formula & symmetry & system & method & remark & result & experiment \\
\hline
Zr$_{2}$TaSnSe$_{8}$ & Pm & freestanding sheet, 1 layer & r2SCAN+D3(BJ) & - & electronic density of states near the Fermi level (within about 0.2 eV) 0.250 states/eV per atom & - \\
AlBN$_{2}$ & P3m1 & V$_{\mathrm{B}}^{×}$ center, 36-atom cell & r²SCAN & - & total spin moment m$_{s}$ of the cell 3.001 μ_B & - \\
Ti3TaNb & C2/m & - & SevenNet-l3i5 (machine-learned potential) & - & lowest Γ-point phonon frequency excluding acoustic modes (imaginary reported as negative) 59.99 1/cm & - \\
Ca2AlGeAs & P21/m & (010) surface, 16.9 Å film & HSE06 & - & VBM depth below vacuum 3.94 eV & - \\
CuSn$_{4}$(101) surface & P4/nbm & 8.6 Å film & r²SCAN & doubtful & electronic density of states near the Fermi level (within about 0.2 eV) 0.350 states/eV per atom & - \\
Ta$_{4}$Rh$_{5}$In(110) surface & P4/mmm & 8.1 Å film & r2SCAN+rVV10+SOC & - & electronic density of states near the Fermi level (within about 0.2 eV) 0.803 states/eV per atom & - \\
Bi$_{2}$Se$_{3}$(100) surface & P2$_{1}$/m & 14.4 Å film & HSEsol & - & calculated minimum direct band gap 1.656 eV & bulk Bi2Se3 (quintuple-layer structure, R-3m): band gap 0.3 eV (ARPES) \\
RuCoNiAl(100) surface & I-4m2 & 7.2 Å film & HSE06 & - & calculated VBM–CBM gap 0.00 eV & - \\
TiPd$_{4}$(110) surface & I4/m & 8.7 Å film & GGA-PBEsol & - & calculated VBM–CBM gap 0.00 eV & - \\
La3NiIn5 & P31m & Sn substituting for In (9-fold site), 1 in 15 & r2SCAN+SOC & doubtful: it includes the strain energy of another functional's geometry & substitutional energy -0.39 eV & - \\
Mn$_{4}$FeNi$_{5}$ & P4/mmm & - & r²SCAN & - & magnetization M 2.25 μB/atom & - \\
MgCd$_{2}$Sn$_{3}$O$_{6}$ & P1 & Ga$_{\mathrm{Cd}}$ center (site 1 of 2), 1 in 4 & r2SCAN+D3(BJ) & - & lattice constant a 5.424 Å; lattice parameter b 5.520 Å; lattice constant c 7.781 Å; average distance from the dopant site to its 4 nearest neighbors 1.990 Å; atomic volume change ΔΩ/Ω$_{0}$ -2.401 % & - \\
Sr$_{2}$Pt$_{2}$Pd$_{2}$P$_{3}$(100) surface & I-4m2 & 8.3 Å film & r²SCAN & - & γ$_{surf}$ 1.25 J/m^2 & - \\
double perovskite Sr$_{2}$YSbO$_{6}$(010) surface & - & 8.8 Å film & SG4 & doubtful: it includes the strain energy of another functional's geometry & γ$_{surf}$ 1.24 J/m^2 & - \\
Hf$_{3}$Fe$_{2}$Cu & P4/mmm & - & GGA-PBEsol & - & lowest Γ-point phonon frequency excluding acoustic modes (imaginary reported as negative) 57.72 1/cm & - \\
Pt$_{3}$Al & P4/mbm & vanadium on the Pt site (site 1 of 3), 1 in 24 & r²SCAN & doubtful: the cell's symmetry or starting geometry may have kept it from a lower structure & electronic density of states near the Fermi level (within about 0.4 eV) 0.522 states/eV per atom; spin polarisation in the vicinity of the Fermi level 11.30 %; total spin moment m$_{s}$ of the cell 0.996 μ_B; max. atomic spin moment m$_{s}$ 1.272 μ_B & - \\
CaAu2AgZn2 & P-3m1 & Ga substituting for Zn, 1 in 12 & HSE06 & - & electronic density of states near the Fermi level (within about 0.4 eV) 0.317 states/eV per atom & - \\
In$_{4}$P$_{2}$AsSb & Cm & V$_{\mathrm{In}}^{×}$ center (site 2 of 8), 32-atom cell, from the pure elements & SG4 & doubtful: it includes the strain energy of another functional's geometry & formation energy 2.84 eV & - \\
In3Ga2Sn2 & C2/m & (100) surface, 15.3 Å film & r²SCAN & doubtful & electronic density of states near the Fermi level (within about 0.2 eV) 0.368 states/eV per atom & - \\
Y$_{5}$Zn$_{2}$Bi & I4/mcm & Li$_{\mathrm{Zn}}$ center, 1 in 8 & HSE06 & - & electronic density of states near the Fermi level (within about 0.4 eV) 0.628 states/eV per atom & - \\
FeTi$_{2}$O$_{5}$(001) surface & Cmcm & 10.0 Å film & GGA-PBEsol & - & γ$_{surf}$ 1.12 J/m^2 & - \\
Sr$_{3}$Cu$_{2}$Sn$_{7}$ & P2/m & V$_{\mathrm{Cu}}^{×}$ center, 24-atom cell & r²SCAN & - & electronic density of states near the Fermi level (within about 0.4 eV) 0.404 states/eV per atom & - \\
TiFe4In & F-43m & W substituting for Ti, 1 in 4 & r²SCAN & doubtful & electronic density of states near the Fermi level (within about 0.4 eV) 0.732 states/eV per atom; spin polarisation in the vicinity of the Fermi level -22.09 %; total spin moment m$_{s}$ of the cell 31.78 μ_B; max. atomic spin moment m$_{s}$ 2.483 μ_B & - \\
GaAl$_{3}$PAs$_{3}$ & Pmm2 & P$_{\mathrm{Ga}}^{×}$ center, 32-atom cell, from the pure elements & GGA-PBEsol & - & formation energy 2.40 eV & - \\
Ir$_{4}$Ni(0001) surface & R-3m & 10.7 Å film & PBEsol+DMFT & - & long-time d-shell moment in the paramagnet (maximum over sites) 0.178 μ_B; maximum instantaneous local moment of a d shell 1.043 μ_B; quasiparticle mass enhancement 1.149 & - \\
MgCu2I4 & I-42m & - & GGA-PBEsol & - & B$_{0}$ 22 GPa & - \\
TaWGeSi$_{3}$ & P4mm & Si$_{\mathrm{Ge}}^{×}$ center, 24-atom cell & r²SCAN & - & electronic density of states near the Fermi level (within about 0.4 eV) 0.219 states/eV per atom & - \\
CuGe3As4 & Pmn21 & (010) surface, 13.3 Å film & r²SCAN & - & electronic density of states near the Fermi level (within about 0.2 eV) 0.353 states/eV per atom & - \\
Ti$_{6}$ZnGa & Pm-3 & - & MS-B86bl & - & calculated VBM–CBM gap 0.00 eV & - \\
Ti$_{2}$Pd$_{2}$Ag(100) surface & P4/mbm & 11.1 Å film & r2SCAN+D3(BJ)-ATM & - & work function Φ 3.88 eV & - \\
LaPd3RhHg & R3m & - & revTPSS & - & formation enthalpy -0.52 eV per atom & - \\
HfRuRhIn & F-43m & Ru$_{\mathrm{Hf}}^{×}$ center, 32-atom cell & optB88-vdW & doubtful: the average over energy may be far from the value at the Fermi level itself, and can even change the other way & electronic density of states near the Fermi level (within about 0.4 eV) 0.425 states/eV per atom & - \\